HoZn2 (Imma): calculated and measured properties

Volume: calculated: DFT (r2SCAN) 19.27 Å³/atom; DFT-PBE 19.83 Å³/atom | lab: 19.97 Å³/atom (diffraction)